- O1 Zn1(10-10) slab, film 5.6 angstroms in thickness: PW91 electron affinity 4.6 eV [experimental value: electron affinity = 4.6 eV ((10-10) face)]
- Bi1 I4 Li1(110) slab (space group Imma), film 12.5 angstroms in thickness: PBE electron affinity 4.3 eV
- zinc-blende InN(110) slab, film 7.1 angstroms in thickness: optB88-vdW electron affinity 4.7 eV [experimental value: InN (P63mc): electron affinity = 5.8 eV (approximate value)]
- ordered Sn0.5Ge0.5(100) slab (space group Pmma), d_slab = 6.5 Å, hydrogen termination: PBEsol electron affinity 3.7 eV
- rock-salt AgCl(110) slab (space group Fm-3m), film 3.8 angstroms in thickness: PBE electron affinity 4.3 eV [experimental value: AgCl (Fm-3m): electron affinity = 3 eV]
- Hf1 Pt1 S1 Se3 (space group Pm), two-dimensional structure, 2-layer: r2SCAN (remark: doubtful) electron affinity 4.8 eV
- ordered In0.5Ga0.5S (space group R3m), two-dimensional structure, 4-layer: HSE06@PBE (remark: doubtful) electron affinity 5.0 eV
- Hg3SeTe2 (space group I-4m2), (100) surface, 6.8 Å film: PBE electron affinity 4.3 eV
- skippenite (Bi2Se2Te) (space group R-3m), two-dimensional structure, 3-layer: r2SCAN electron affinity 4.8 eV
- C1 Ge1 Si2(100) slab (space group Pmn21), film 6.7 angstroms in thickness: PBE electron affinity 4.4 eV
- ordered Ge0.5Si0.5O2(010) slab (space group Cmmm), film 9.2 angstroms in thickness: PBEsol electron affinity 5.5 eV
- Ag1 In1 S2(110) slab (space group Pna21), film 10.6 angstroms in thickness: PBEsol electron affinity 5.0 eV
- Ba1 F1 P1 Zn1(100) slab (space group P4/nmm), film 4.2 angstroms in thickness: vdW-DF2 electron affinity 2.8 eV
- As2 Te3, neutral Te-on-As antisite defect (Te_As) in a sheet, supercell of 30 atoms: PBEsol (remark: doubtful: it relaxed to a cell whose proportions differ from the given one's by over 8%) electron affinity 4.2 eV
- As1 Ga1 I1 Li1(11-20) slab (space group R3m), film 12.4 angstroms in thickness: HSE06@PBE electron affinity 3.8 eV
- diamond-cubic Ge (space group Fd-3m), (111) surface, 16.4 Å film, hydrogen-capped: PBEsol electron affinity 4.1 eV
- KMgAs (space group P4/nmm), (100) surface, 6.9 Å film: RPBE electron affinity 2.5 eV
- Ge1 O4 Zr1(001) slab (space group I41/a), film 7.9 angstroms in thickness: PBEsol electron affinity 3.6 eV
- Ta2Rh2TeS7, sheet: PBE (remark: doubtful) electron affinity 4.9 eV
- B1 P1 (space group P63/mmc), two-dimensional structure, 3-layer: HSE06 electron affinity 4.9 eV
- Pb1 S1, two-dimensional structure: HSE06 electron affinity 2.4 eV
- hexagonal CdTe(10-10) slab, film 4.0 angstroms in thickness: r2SCAN+D4 electron affinity 3.4 eV [experimental value: CdTe (F-43m): electron affinity = 4.28 eV (p-type)]
- Ge3 Si1 Sn2(100) slab (space group Imm2), d_slab = 8.3 Å, hydrogen termination: PBEsol electron affinity 4.0 eV
- CdHgS2, (11-20) film, about 8 Å thick, with Te for the outermost S: HSE06 electron affinity 3.7 eV
- ordered Si0.5Ge0.25Sn0.25(11-20) slab (space group R3m), d_slab = 6.2 Å, hydrogen termination: PBEsol electron affinity 3.4 eV
- WSeS (space group C2/m), sheet, 2 layers: PBE electron affinity 3.7 eV
- InSbTe3, sheet: vdW-DF-cx (remark: doubtful) electron affinity 5.0 eV
- α-quartz SiO2(0001) slab, film 7.4 angstroms in thickness: PBE+D3(BJ) electron affinity 4.5 eV [experimental value: SiO2 (phase not stated): electron affinity = 0.9 eV]
- Bi2 In1 Sb1 Se3 Te3, two-dimensional structure: HSE06@PBE electron affinity 4.6 eV
- ordered Sn0.5Ge0.5S (space group Pmc21), two-dimensional structure, 1-layer-thick film: HSE06@PBE (remark: doubtful) electron affinity 2.9 eV
- ordered Cd0.4Hg0.4Zn0.2S(100) slab (space group Imm2), film 4.1 angstroms in thickness: PBEsol electron affinity 4.0 eV
- C1 F1 K1 O3 Sr1(11-20) slab (space group P-6m2), film 5.2 angstroms in thickness: PBEsol electron affinity 1.7 eV